Simulation summary

Th2Tl (space group I4/mcm, tetragonal) / DFT (r2SCAN) / magnetic moment per atom 0.00 μB per atom
Hf4InN (space group P2/m, monoclinic) / DFT (r2SCAN) / mean atomic volume 18.7 Å^3/atom
ordered Mg0.25Hg0.25Cd0.5Te (space group I-42m, tetragonal) / DD-r2SCANH with spin-orbit coupling / offset of the lowest direct gap above the band gap computed with DD-r²SCANH 0.00 eV
Fe2Co3Ga (space group P-3m1), (11-21) surface / DFT (r2SCAN) / surface energy 2.59 J/m²
ordered Hg0.5Cd0.5Te (space group P-4m2, tetragonal), temperature: 300, mass of: Hg, mass: 112.4 / Boltzmann equation in r2SCAN+rVV10, with Hg's mass set to 112.4 / r2SCAN Boltzmann-transport lattice thermal conductivity κ_lat at room temperature, averaged over x, y and z, with the mass of one element artificially changed 1.21 W/m-K / lattice thermal conductivity along the most conductive direction at room temperature (BTE, r2SCAN, atomic mass of one element changed) 1.23 W/m-K / κ_lat along the lowest-conductivity axis (T = 300 K, BTE, r²SCAN, mass of one atomic species changed) 1.18 W/m-K / ratio of maximum to minimum directional lattice thermal conductivity at room temperature from the Boltzmann transport equation with r2SCAN and an altered atomic mass for one element 1.04 / κ_lat (avg., isotopically pure, 300 K, r2SCAN-BTE, mass of one element modified) 1.22 W/m-K / r²SCAN BTE mode-averaged phonon linewidth normalized by frequency at room temperature with mass substitution on one element 6.22 %
Ba3F2In2O5 (space group I4/mmm, tetragonal) / G0W0 with spin-orbit coupling / calculated band gap 3.95 eV
Ga4O7Sr (space group C2/c, monoclinic) / r2SCAN+rVV10 / mean atomic volume 14.1 Å^3/atom [experiment: volume 14.11 Å³/atom (diffraction)]
ordered Sc1.5Ga0.5N(0001) (space group P6_3/mmc, hexagonal) / DFT (LDA) / surface energy 1.99 J/m²
Ba2Ca2P2O (space group I4/mmm) / hybrid DFT (HSE06) / calculated band gap 1.14 eV
rutile HfO2 (space group P42/mnm) / hybrid DFT (HSE06) / calculated band gap 5.66 eV [experiment: HfO2 (phase not stated): band gap 5.6 eV (approximate, gate dielectric)]
RbAg3S2 (space group C2/m) / DFT (r2SCAN) / ΔH_f -0.49 eV/atom
AlCa3O(110) (space group Pm-3m, cubic) / DFT (r2SCAN) / work function φ 2.45 eV